{"formula": "ZnBeO2 (zinc beryllium oxide)", "sg": "#33", "xc": "HSE06", "calculated minimum direct band gap [eV]": 4.77}
{"formula": "silicon(IV) oxide (SiO2)", "sg": "#12", "lab value": "SiO2 (P42/mnm): optical gap 8.75 eV (single crystal, 290 K, optical absorption threshold)", "xc": "HSE06", "calculated minimum direct band gap [eV]": 7.23}
{"formula": "Cs3ScBr6 (cesium scandium bromide)", "sg": "#14", "xc": "HSE06", "calculated minimum direct band gap [eV]": 4.89}
{"formula": "Ba2SrSb2 (barium strontium antimonide)", "sg": "#62", "xc": "HSE06", "calculated minimum direct band gap [eV]": 1.04}
{"formula": "ThFeH6 (thorium iron hydride)", "sg": "#166", "xc": "HSE06", "calculated minimum direct band gap [eV]": 3.47}
{"formula": "LaLuS3 (lanthanum lutetium sulfide)", "sg": "#62", "xc": "HSE06", "calculated minimum direct band gap [eV]": 3.45}
{"formula": "Tl2Cu2SiO4", "sg": "#15", "xc": "HSE06", "calculated minimum direct band gap [eV]": 2.93}
{"formula": "LiBiZrF8", "sg": "I-4", "xc": "PBE0", "calculated minimum direct band gap [eV]": 8.13, "density [g/cm³]": 5.16}
{"formula": "NaLiS (sodium lithium sulfide)", "sg": "#129", "xc": "HSE06", "calculated minimum direct band gap [eV]": 4.21}
{"formula": "aluminium orthophosphate (AlPO4)", "sg": "#15", "xc": "HSE06", "calculated minimum direct band gap [eV]": 7.49}
{"formula": "Li4AsCl", "sg": "#141", "xc": "HSE06", "calculated minimum direct band gap [eV]": 2.96}
{"formula": "Na3MgSbTe", "sg": "#129", "xc": "HSE06", "calculated minimum direct band gap [eV]": 2.12}
{"formula": "Ra2AlNbO6", "sg": "Fm-3m", "xc": "HSE06", "calculated minimum direct band gap [eV]": 4.49}
{"formula": "WMoO6", "sg": "P-1", "xc": "HSE06", "calculated minimum direct band gap [eV]": 3.13}
{"formula": "Cs2PbBr6", "sg": "P21/c", "xc": "HSE06", "calculated minimum direct band gap [eV]": 2.28}
{"formula": "Li3OI", "sg": "#221", "xc": "HSE06", "calculated minimum direct band gap [eV]": 5.35}